Computed values

Task: estimate the r²SCAN+D4 result for Ba₄BrClP₂ (P2/m).
Answer: lowest zone-centre optic mode frequency (negative when imaginary) 52.59 cm^-1, mean high-frequency relative permittivity 5.051 and n_avg (long-wavelength limit, mean over directions) 2.247

Q: What does PET-OMat-S (machine-learned potential) give for Hg₂S₄SeZn₃ (R3m) (remark: without LO-TO splitting)?
A: The highest optical phonon frequency at Γ is 313 cm^-1.

Q: What does r2SCAN meta-GGA give for Mg₂Hg₂ZnS₅ (magnesium mercury zinc sulfide) (R3m) (-1.5% (112̄0) biaxial strain) (remark: without LO-TO splitting)?
A: The highest optical phonon frequency at Γ is 401 cm^-1.

Task: estimate the DFT-LDA result for MoTi5N6 (P4/mmm).
Answer: density of states within about 0.4 eV of the Fermi energy 0.483 states/eV per atom

Task: estimate the DFT (PBEsol) result for Y6Co4NiPd (I4/mmm) (+1.2% uniaxial strain along [100]) (remark: without LO-TO splitting).
Answer: highest optical phonon frequency at Γ 201 cm^-1

Q: What does PET-OMat-S (machine-learned potential) give for rutile O₂Ru?
A: The lowest zone-centre optic mode frequency (negative when imaginary) is 193.1 cm^-1.

Q: What does r2SCAN meta-GGA give for rutile GeO2 (P42/mnm) (+3% shear strain between [001] and [110]) (remark: without LO-TO splitting)?
A: The highest optical phonon frequency at Γ is 856 cm^-1.
Experimentally, unstrained GeO2 (rutile-type, P42/mnm) has a highest zone-centre phonon of 873 cm⁻¹ (300 K, micro-Raman spectroscopy).

Q: What does r2SCAN meta-GGA give for TaNbMn2 (P4/mmm) (on the lattice of HfNbMn2) (remark: doubtful)?
A: The mean Fermi speed is 5.001 10⁵ m/s.

Task: estimate the DFT (PBEsol) result for the Ba-Ir compound BaIr (R3̄m) (4 GPa) (remark: doubtful).
Answer: total magnetic moment per atom 0.00 μ_B/atom

Q: What does PET-OMAD-S (machine-learned potential) give for Zn3SnSeTe3 (P4/mmm)?
A: The formation energy from the elements is -0.19 eV atom⁻¹.

Q: What does HSE06 hybrid DFT give for Br₄Cl₂InRbSn (C2)?
A: The average electron effective mass is 0.91 m₀.

Q: What does r2SCAN meta-GGA give for CsKSe (cesium potassium selenide) (C2/m) (in the unit cell of CsTlSe) (remark: without LO-TO splitting)?
A: The highest optical phonon frequency at Γ is 171 cm^-1.

Q: What does DFT (PBEsol) give for CdI2Cl (C2)?
A: The average electron effective mass is 0.70 m₀.

Task: estimate the DFT (PBEsol) result for Hg₃KNa₂PSb (R3m).
Answer: mean atomic volume 29.0 Å³/atom

Task: estimate the r²SCAN+rVV10 result for FeCoS₂ (iron cobalt sulfide) (P4̄m2).
Answer: formation energy from the elements -0.43 eV atom⁻¹

Q: What does HSE06 hybrid DFT give for Mg₂Se₄TeZn₃ (R3m)?
A: The computed band gap is 1.55 eV.

Task: estimate the PET-OMat-S (machine-learned potential) result for KLuIn₂Br₆ (potassium lutetium indium bromide) (R3).
Answer: lowest zone-centre optic mode frequency (negative when imaginary) 34.30 cm^-1

Task: estimate the DFT (PBEsol) result for CsYSe₂ (cesium yttrium selenide) (R3̄m).
Answer: lowest zone-centre optic mode frequency (negative when imaginary) 57.96 cm^-1, mean high-frequency relative permittivity 5.831, Tr(κL)/3 at 300 K 2.487 W m-1 K-1, lattice thermal conductivity κ⊥ (normal to c) at 300 K 2.784 W m-1 K-1, c-axis κ_lat at 300 K 1.893 W m-1 K-1 and isotropic average of the lattice thermal conductivity tensor at 300 K in the absence of isotopic disorder 2.500 W m-1 K-1

Task: estimate the DFT (PBEsol) result for the Ni-Cu-Ag compound NiCu₃Ag₂ (P3̄m1).
Answer: second-order elastic constant C33 253.2 GPa, second-order elastic constant C44 45.96 GPa, Hill-averaged Poisson ratio 0.347, aggregate compressional wave velocity VP 4.766 km s⁻¹, speed of sound (shear waves, polycrystal) 2.308 km s⁻¹ and Debye temperature derived from elastic moduli 327.7 K

Q: What does HSE12s give for Mn₂N (manganese nitride) (P6₃/mmc) (+3.6% (0001) biaxial strain)?
A: The mean atomic volume is 9.3 Å³/atom.

Q: What does SOGGA give for LaLuO₃ (lanthanum lutetium oxide) (P6̄m2)?
A: The formation energy from the elements is -3.24 eV atom⁻¹.

Q: What does HSE06 hybrid DFT give for MnHgCl₂ (manganese mercury chloride) (C2/m)?
A: The computed band gap is 2.63 eV.

Q: What does rev-vdW-DF2 give for TiRhCu (C2/c) (remark: doubtful: it includes the strain energy of another functional's geometry)?
A: The formation energy from the elements is -0.48 eV atom⁻¹.

Q: What does DFT (PBEsol) give for Cs₂AgRhCl₆ (cesium silver rhodium chloride) (P3̄m1)?
A: The static dielectric constant is 6.9.